When Pd2CuSn [P4/mmm] is calculated with r2SCAN+SOC, the ΔEf is -0.35 eV atom⁻¹. We ran r²SCAN on corundum-type divanadium trioxide (-3.6% (10-10) biaxial strain) and found that its average volume per atom is 9.7 Å3/atom. When unstrained V2O3 (R-3c) is measured, the volume is 9.91 Å³/atom (diffraction). When RhPtCu2Te8 [C2/m] is calculated with r2SCAN+D3(BJ)-ATM, the ΔEf is -0.24 eV atom⁻¹. We ran GGA-PBEsol on CdGa2SiN4 [I-42m] (at 10 GPa) and found that its average volume per atom is 11.0 Å3/atom. We ran r²SCAN on La6N4TeS [C2/m] and found that its average DOS within approximately ±0.4 eV of the Fermi level is 0.254 states/eV per atom. When TiNbGaAl [Pmmm] is calculated with HISS, the average volume per atom is 15.9 Å3/atom. When SbAsBi6 [R3m] is calculated with BLYP+D3(BJ)+SOC, the B0 is 36 GPa. We ran r²SCAN on NiGaO3 [P63/mmc] (+1% biaxial strain in the (11-20) plane, other dimensions held) and found that its average DOS within approximately ±0.2 eV of the Fermi level is 0.252 states/eV per atom, its degree of spin polarisation around EF is 100 %, its maximum atom-resolved spin moment is 1.046 μ_B, its energy difference ΔE with respect to the unstrained lattice is 2.324 meV atom⁻¹ and its mean in-plane normal stress in the tension-positive convention is 3.600 GPa. We ran HSE on Rb3K3Hg3Te2Se [Imm2] (at 4 GPa) and found that its calculated band gap is 2.56 eV. We ran r2SCAN+SOC on Y2ScInN4 [Pmmm] and found that its ΔEf is -1.45 eV atom⁻¹. When LiZrPdAl [F-43m] is calculated with GGA-PBEsol, the ΔEf is -0.65 eV atom⁻¹. We ran DD-RSH-CAM on indium monochloride (InCl) [Cmcm] and found that its calculated direct gap Eg,dir is 2.089 eV. We ran GGA-PBEsol on Al4CSO3 [Cmc21] and found that its B0 is 126 GPa. When Ca2PtN2 [I4/mmm] is calculated with r²SCAN, the c-axis resistivity scaling figure of merit (ρ0λ) is 10.37 10⁻¹⁶ Ω m². When MnFe2Ni [I4/mmm] (+2% (001) biaxial strain) is calculated with DFT-LDA (remark: doubtful), the total magnetic moment per atom is 0.50 μ_B/atom. When K2TeBr4I2 [I4/m] is calculated with r²SCAN (remark: without LO-TO splitting), the top zone-centre optical mode is 177 1/cm. We ran GGA-PBEsol on In6GaAs3Sb4 [Cm] and found that its wavenumber of the lowest-lying optical phonon at the Brillouin zone centre (negative if imaginary) is 32.36 1/cm. We ran r²SCAN on RbNaTeCl6 [P312] (uniaxial strain ∥ [1-100]: -1.2%) and found that its energy difference ΔE with respect to the unstrained lattice is 0.134 meV atom⁻¹ and its uniaxial stress σ (positive in tension) is -0.106 GPa. When HfZrC [Pmn2_1] is calculated with optB86b-vdW, the ΔEf is -0.67 eV atom⁻¹. We ran PET-MAD-S 1.6 (machine-learned potential) on Tl2CdZnF6 [Fm-3m] (on the lattice of Cs2CdZnF6) and found that its wavenumber of the lowest-lying optical phonon at the Brillouin zone centre (negative if imaginary) is 27.47 1/cm. We ran HSE on NbZr2TiN4 [Pmm2] and found that its average DOS within approximately ±0.2 eV of the Fermi level is 0.319 states/eV per atom. When Na2CaO2 [P-3m1] is calculated with HSE, the calculated direct gap Eg,dir is 4.314 eV. When Ta3MoSi2 [Fmm2] is calculated with vdW-DF3-opt2, the average DOS within approximately ±0.2 eV of the Fermi level is 0.799 states/eV per atom. We ran GGA-PBEsol on LuInSe2 [R3m] (-0.5% (0001) biaxial strain) and found that its average volume per atom is 26.1 Å3/atom. We ran DD-RSH-CAM on Cd4MgSe5 [I-4m2] and found that its calculated band gap is 2.27 eV. We ran r²SCAN on AgTlGeF6 [P312] (-4.5% (0001) biaxial strain, out-of-plane dimension fixed) and found that its mean in-plane normal stress in the tension-positive convention is -5.791 GPa. When Ag3AuCu2Sn2 [Amm2] is calculated with GGA-PBEsol, the average volume per atom is 16.9 Å3/atom. We ran r2SCAN+D4 on nitrogen(IV) oxide (NO2) [P-1] (at 2 GPa) and found that its average volume per atom is 11.4 Å3/atom. In the lab, NO2 (P21/c) at ambient pressure shows a volume of 13.54 Å³/atom (228 K, diffraction). We ran r2SCAN+D3(BJ)-ATM on Ca2ThTeS3 [Amm2] and found that its average volume per atom is 28.5 Å3/atom. We ran HSE on BaMg2Ag4 [I4/mmm] and found that its average volume per atom is 23.0 Å3/atom. When SrYScTe4 [P2/m] is calculated with HSE, the conduction-band effective mass is 0.38 m_0. When carborundum (SiC) [Imm2] (-1.6% (100) biaxial strain) is calculated with LC-ωPBE, the calculated band gap is 6.42 eV. As measured, unstrained SiC (6H) has a band gap of 3.0 eV (indirect, approximate).